Within HSE06+D3, C4H7BrINS2 (Cc) (-4.5% axial strain in the [100] direction) is found to have a theoretical bandgap of 3.66 eV. Co7Ni2 (Immm) was studied in PBEsol, where its atomic volume equals 10.4 Å³ per atom. Within LAK, MgNaSb (P4/nmm) (+2% axial strain in the [110] direction) is found to have an atomic volume of 27.8 Å³ per atom. In experiments on unstrained MgNaSb (P4/nmm), the volume is 27.57 Å³/atom (diffraction). Within PBEsol, YbLiTe2 (P4/mmm) is found to have a D(E) averaged from about 0.4 eV below to about 0.4 eV above EF of 0.260 states/eV per atom and an energy relative to the R-3m ordering of 90.85 meV per atom. NiWP2 (P63/mmc) was studied in HSE06, where its formation energy equals -0.54 eV atom⁻¹. Within PBEsol, CaBF5 (Pmn21) is found to have an absorption edge at α = 10 μm⁻¹ of 8.307 eV, a reflectance R at λ = 589 nm of 3.997 %, a n at 589 nm of 1.500, a k at 589 nm of 0.000, a n at 193 nm of 1.631 and a k at 193 nm of 0.000. Sr2RhMnN (P4/mmm) was studied in PBEsol, where its lowest optical phonon frequency at Γ (imaginary shown as negative) equals -27.75 1/cm. Within SCAN, SnHf3 (Pm-3m) is found to have an atomic volume of 21.0 Å³ per atom. 21R-SiC (at 8 GPa) was studied in PBEsol, where its electron effective mass equals 0.49 m0. When SiC (phase not stated) at ambient pressure is measured, the electron mass is 0.6 m_e (mean value). Within WC, CrPt4 (I4/m) (remark: not the ground state) is found to have a D(E) averaged from about 0.2 eV below to about 0.2 eV above EF of 1.508 states/eV per atom, a spin polarization around the Fermi energy of 21.17 % and a max. atomic spin moment ms of 2.315 μ_B. Within PBEsol, AlTi4SiC2 (P-6m2) is found to have a formation energy of -0.83 eV atom⁻¹. Zn4CdSe3Te2 (Cm) (biaxially strained by +1.6% in the (001) plane) was studied in HSE06 (remark: doubtful), where its direction-averaged hole mass mh (harmonic mean) equals 0.297 m0. hexagonal SnNi3 (+3% axial strain in the [11-20] direction) was studied in OFR2, where its D(E) averaged from about 0.2 eV below to about 0.2 eV above EF equals 0.655 states/eV per atom. Al7Co2Nb2Ta (Cm) (+1.5% axial strain in the [010] direction) was studied in r2SCAN, where its lattice parameter a equals 13.45 Å, its b lattice parameter equals 5.487 Å, its unit cell dimension c equals 4.880 Å, its theoretical density equals 6.222 g/cc, its mean nearest-neighbour distance equals 2.632 Å and its shortest Ta–X distance (X in the first shell) equals 2.647 Å. Within HSE06, SnCu4Sb (P4mm) is found to have a theoretical bandgap of 0.00 eV. Ti6NO (R-3) was studied in HSE06, where its atomic volume equals 13.5 Å³ per atom. Within HLE17, AlZn3La (I4mm) (-0.8% axial strain in the [110] direction) is found to have a D(E) averaged from about 0.2 eV below to about 0.2 eV above EF of 0.645 states/eV per atom. Within OFR2, Sn4ZnPt3La2 (P-4m2) (biaxially strained by +3% in the (001) plane) is found to have a D(E) averaged from about 0.2 eV below to about 0.2 eV above EF of 0.456 states/eV per atom. Within r2SCAN+rVV10, HgIr7 (Fm-3m) (remark: doubtful) is found to have a D(E) averaged from about 0.2 eV below to about 0.2 eV above EF of 0.970 states/eV per atom. Ar (Fm-3m) (at 2 GPa) was studied in HSE06+D3, where its theoretical bandgap equals 10.60 eV. In the lab, Ar (solid, Fm-3m) at ambient pressure shows a band gap of 14.16 eV (4.2 K, exciton absorption series limit). AlTiO3 (R-3) was studied in PBEsol, where its net magnetic moment μ equals 0.20 μB/atom. Within MACE-MPA-0 (machine-learned potential), AgCo3Rh (R3m) is found to have a G_VRH of 74.90 GPa, a VRH-averaged elastic modulus E of 196.1 GPa, an elastic constant C11 of 312.7 GPa, an elastic constant C12 of 130.7 GPa, an elastic constant C13 of 93.40 GPa and an elastic constant C33 of 284.1 GPa. Within HSE06+D3, SO2 (P21) (at 0.5 GPa) is found to have a theoretical bandgap of 4.24 eV. BiMg6SbN (F-43m) (+3% (001) biaxial strain, out-of-plane dimension fixed) was studied in PBEsol, where its theoretical bandgap equals 0.00 eV. Within r2SCAN, SnBa2Te3 (C2/c) (biaxially strained by -1.5% in the (001) plane) is found to have an E(ε) − E(0) of 3.722 meV per atom and an average in-plane stress (σxx + σyy)/2 (tensile > 0) of -0.953 GPa. Within optPBE-vdW, GeO2 (I41/amd) is found to have a relative energy E_rel (reference: C2/m structure) of -57.48 meV per atom. Within PBEsol, Cu2HgSnSeS2Te (Cm) is found to have an incompressibility of 64 GPa. Li2Au (Immm) was studied in PET-OMAD-S (machine-learned potential), where its formation energy equals -0.43 eV atom⁻¹. Within PBEsol, Mg4Ge3Se5Te2 (R3m) is found to have an electron effective mass of 0.23 m0. Sn3Ag2In2 (I4/mmm) was studied in LDA (remark: doubtful: it includes the strain energy of another functional's geometry), where its formation energy equals 0.05 eV atom⁻¹. Within PBEsol, Ag8V (I4/mmm) (opposite spins on successive (101) layers) is found to have a net magnetic moment μ of 0.00 μB/atom. Cd3AuSr4 (Pmm2) was studied in r2SCAN, where its incompressibility equals 28 GPa.